When A15 Mo3Pt (Pm-3n) is calculated with linear response in PBEsol, the electron-phonon coupling constant λ is 1.02. When AlReTh (Imma) is calculated with linear response in PBEsol, the electron-phonon coupling constant λ is 0.80. When rock-salt tin monoarsenide is calculated with linear response in PBEsol, the electron-phonon coupling constant λ is 0.47. When it is measured, the electron–phonon coupling constant is 0.62 (by McMillan's formula, from transport and heat capacity measurements). We ran linear response in PBEsol on CoHLaSi (P4/nmm) and found that its electron-phonon coupling constant λ is 0.39. When MgRa₂ (I4/mmm) is calculated with linear response in PBEsol, the electron-phonon coupling constant λ is 0.34. We ran linear response in PBEsol on RhSn₂Y (Cmcm) and found that its electron-phonon coupling constant λ is 0.48. We ran linear response in PBEsol on HfN₃Zr₂ (P3̄m1) and found that its electron-phonon coupling constant λ is 0.68. When GaNi₆Te₂ (I4mm) is calculated with linear response in PBEsol, the electron-phonon coupling constant λ is 0.21. We ran linear response in PBEsol on Zr6RuPb2 (P-62m) and found that its electron-phonon coupling constant λ is 0.88. When TiReTc2 (Fm-3m) is calculated with linear response in PBEsol, the electron-phonon coupling constant λ is 0.84. We ran linear response in PBEsol on copper ditelluride (Pnnm) and found that its electron-phonon coupling constant λ is 0.62. As measured, CuTe2 (Pa-3) has an electron–phonon coupling constant of 0.5 (by McMillan's formula, from Tc and the Debye temperature). When BiHfMg (P4/nmm) is calculated with linear response in PBEsol, the electron-phonon coupling constant λ is 0.12. We ran linear response in PBEsol on LuS₂Sc (R3̄m) and found that its electron-phonon coupling constant λ is 0.74. When La₄N₃ (Pm3̄m) is calculated with linear response in PBEsol, the electron-phonon coupling constant λ is 0.59. We ran linear response in PBEsol on BaPt₂Ra₃ (R3m) and found that its electron-phonon coupling constant λ is 0.14. We ran linear response in PBEsol on IrSiSr (P2₁3) and found that its electron-phonon coupling constant λ is 2.13. When CuAl4 (P4/mcc) is calculated with linear response in PBEsol, the electron-phonon coupling constant λ is 0.68. When Ba2CuZn (R3m) is calculated with linear response in PBEsol, the electron-phonon coupling constant λ is 0.42. We ran linear response in PBEsol on BaGa₂Tl₂ (I4/mmm) and found that its electron-phonon coupling constant λ is 0.41. We ran linear response in PBEsol on HRu₃Ta (Pm3̄m) and found that its electron-phonon coupling constant λ is 0.60. When RaSr₃ (Pm3̄m) is calculated with linear response in PBEsol, the electron-phonon coupling constant λ is 0.15. We ran linear response in PBEsol on CNNb₂ (P6₃/mmc) and found that its electron-phonon coupling constant λ is 0.64. When GeNSr (P4/nmm) is calculated with linear response in PBEsol, the electron-phonon coupling constant λ is 0.58. When N₅NbTi₄ (I4/m) is calculated with linear response in r²SCAN, the electron-phonon coupling constant λ is 0.88.